DFT results

DFT-r2SCAN gives CaFeZnP (P4/nmm) a largest sphere-integrated spin magnetic moment of 2.29 μB.
DFT-r2SCAN gives Sc3Co2Al (P4/mmm) a largest sphere-integrated spin magnetic moment of 1.33 μB.
DFT-r2SCAN gives BaLaAl (Cmcm) a largest sphere-integrated spin magnetic moment of 0.14 μB.
DFT-r2SCAN gives SrRhAsO6 (P312) a largest sphere-integrated spin magnetic moment of 0.89 μB.
DFT-r2SCAN gives Sc6CrTe2 (P-62m) a largest sphere-integrated spin magnetic moment of 2.99 μB.
DFT-r2SCAN predicts that UIrGa5 (P4/mmm) has a largest sphere-integrated spin magnetic moment of 2.21 μB.
r2SCAN+U predicts that LaCoF5 (C2/c) has a largest sphere-integrated spin magnetic moment of 2.62 μB, an average spin splitting within 1 eV below the valence band maximum of 0.011 eV, an average spin splitting in the lowest 1 eV of unoccupied states of 0.007 eV and a stabilization energy of the best altermagnetic state over the best competing magnetic state of 0.0 meV per magnetic atom.
r2SCAN+rVV10 gives CaTi4Te8 (R-3m) a largest sphere-integrated spin magnetic moment of 0.69 μB.
r2SCAN+U predicts that CuCrO2 (P63/mmc) has a largest sphere-integrated spin magnetic moment of 2.44 μB and a stabilization energy of the best altermagnetic state over the best competing magnetic state of -1.1 meV per magnetic atom. In the lab, CuCrO2 (R-3m) shows an ordered moment of 2.8 μB (for Cr, give or take 0.2, the largest moment of an elliptical helix, at 5 K, by neutron diffraction, on a single crystal).
r2SCAN+rVV10 predicts that CsCoScSe3 (Cmcm) has a largest sphere-integrated spin magnetic moment of 2.23 μB.
r2SCAN+rVV10 gives NiTa4S8 (P-3m1) a largest sphere-integrated spin magnetic moment of 0.88 μB.
r2SCAN+U gives Ba2CoO4 (Pnma) a largest sphere-integrated spin magnetic moment of 2.94 μB and a stabilization energy of the best altermagnetic state over the best competing magnetic state of -12 meV per magnetic atom. When Ba2CoO4 (monoclinic, P21/c) is measured, the ordered moment is 2.69 μB (single crystal, for Co, 5 K, single-crystal neutron diffraction).